Compound  Symmetry  System  Method  Remark  Calculated E_gap [eV]  experiment
MgZn3O4  P3m1  -  PBE0@PBE  -  3.74  MgZn3O4 (alloy, P63mc): band gap = 3.83 eV (film, optical absorption)
LaYAl2S6  R32  (0001) biaxial strain, ε = +2.4%  PBEsol  -  1.34  -
InGaSe2  P-6m2  -  r2SCAN+D3(BJ)  -  1.00  -
Pt4Pb3Si3  P-6m2  -  vdW-DF-C09  -  0.00  -
Zr2SSe2Te  P3m1  +2% uniaxial strain along [1-100], other dimensions held  PBEsol  -  0.00  -
W3GeSi5  Cm  +1.5% uniaxial deformation along [010]  LDA  -  0.00  -
Ca3GeS  Imma  -4.5% uniaxial deformation along [010]  PBEsol  -  0.45  -
Mg3P2  P-3m1  -  PBE  -  1.20  Mg3P2 (Ia-3): band gap = 1.6 eV (approximate value)
WSSe  R3m  -  GW (G0W0 from PBE)  -  1.15  WSSe (R3m): optical gap = 1.77 eV (film, 1 layer, 295 K, micro-photoluminescence peak)
NaAuO  Cmme  -  PBEsol  -  1.61  -
Ti3Pt3GeSi2  P-62m  -1% biaxial strain in the (0001) plane  r2SCAN  -  0.00  -
monoclinic CoGe  C2/m  applied [010]–[100] shear of +1.5%  PBE  -  0.00  unstrained CoGe (P213): band gap = 0 eV (metallic, no gap)
Pb11Bi  Pmm2  -  optB88-vdW  -  0.00  -
LiCu7O4  P2/m  -  B3LYP  -  2.74  -
CdHgSTe  P3m1  +1.6% biaxial strain in (0001), no Poisson relaxation  HSE06  -  0.00  -
SiS2-type BeCl2  -  -  PBEsol+D3(BJ)  doubtful: it relaxed to a cell whose proportions differ from the given one's by over 8%  5.89  -
GaAl2AsSb2  Imm2  -  PBEsol0  -  1.89  -
Rh3O4  Fd-3m  at the lattice parameters of Co3O4  PBEsol  -  0.00  -
diamond-cubic Ge  Fd-3m  -  HSE06  -  0.35  -
NbCoPb  F-43m  +4.5% biaxial strain in (110), no Poisson relaxation  PBEsol  -  0.82  -
antifluorite Rb2Te  -  -  PBE0  -  3.15  Rb2Te (phase not stated): band gap = 3.3 eV
TeMoO6  P21/m  at the lattice parameters of WMoO6  HSE06  -  0.00  -
Au3Cu3Sn2  Amm2  +3% shear strain between [010] and [100]  PBEsol  -  0.00  -
Si2N2O  Cmc21  -2.4% uniaxial strain along [010]  PBE0@PBE  -  7.19  -